Calculated properties

compound & symmetry & theory & remark & result & observed \\
\hline
zinc-blende mercuric selenide & F-43m & rVV10 & - & lattice constant a 6.292 Å & a = 6.085 Å \\
alpha-zinc molybdenum oxide & - & r2SCAN0 & - & lattice constant a 6.924 Å; unit-cell edge length b 8.310 Å; unit-cell parameter c 9.662 Å; α 96.61 °; unit-cell angle β 106.99 °; lattice angle γ 101.77 ° & - \\
full-Heusler Ru₂TiSi & - & AM05 & - & lattice constant a 5.927 Å & a = 5.96 Å (L2_1, powder, XRD Rietveld refinement) \\
zirconium dodecaboride & Fm-3m & PBE & - & lattice constant a 7.401 Å & a = 7.399 Å (cubic UB12-type, single crystal, 97 K, single-crystal XRD) \\
palladium(II) iodate & Pbca & rev-vdW-DF2 & - & lattice constant a 5.771 Å; unit-cell edge length b 6.003 Å; unit-cell parameter c 15.154 Å & a = 5.839, b = 6.037, c = 15.071 Å (293 K, diffraction, on the paper's own axes) \\
Ca2MgSi2O7 & P-421m & optB88-vdW & - & lattice constant a 7.845 Å; unit-cell parameter c 5.002 Å & a = 7.835, c = 5.009 Å (akermanite) \\
kamiokite (Fe₂Mo₃O₈) & - & LDA & - & lattice constant a 5.708 Å; unit-cell parameter c 9.606 Å & a = 5.775, c = 10.064 Å (hexagonal polar, 1.7 K, neutron powder diffraction) \\
LiBH4 & Pnma & RPBE & it relaxed far from the starting structure & lattice constant a 8.662 Å; unit-cell edge length b 4.493 Å; unit-cell parameter c 6.051 Å & - \\
cubic perovskite barium titanium oxide & - & optB86b-vdW & - & lattice constant a 3.993 Å & a = 3.996 Å (cubic perovskite) \\
B19 TiPt & - & revTPSS & - & lattice constant a 4.582 Å; unit-cell edge length b 2.746 Å; unit-cell parameter c 4.827 Å & a = 4.592, b = 2.761, c = 4.838 Å (powder, on the paper's own axes) \\
hexagonal close-packed zinc metal & - & revPBE & - & lattice constant a 2.683 Å; unit-cell parameter c 5.019 Å & a = 2.659, c = 4.936 Å (hcp, 293 K) \\
rock-salt lanthanum monotelluride & Fm-3m & HSEsol & - & lattice constant a 6.396 Å & a = 6.435 Å \\
B2 HfRu & Pm-3m & revTPSS & - & lattice constant a 3.210 Å & a = 3.225 Å (diffraction) \\
SrHI₃O₉ & P2₁/c & rVV10 & - & lattice constant a 7.116 Å; unit-cell edge length b 16.042 Å; unit-cell parameter c 7.400 Å; unit-cell angle β 92.99 ° & - \\
rhombohedral bismuth iodide & R-3 & BEEF-vdW & - & lattice constant a 7.839 Å; unit-cell parameter c 22.410 Å & a = 7.525, c = 20.72 Å (rhombohedral layered, hexagonal setting, X-ray diffraction) \\
LiV3O8 & P21/m & r2SCAN0 & - & lattice constant a 6.644 Å; unit-cell edge length b 3.526 Å; unit-cell parameter c 11.661 Å; unit-cell angle β 104.97 ° & - \\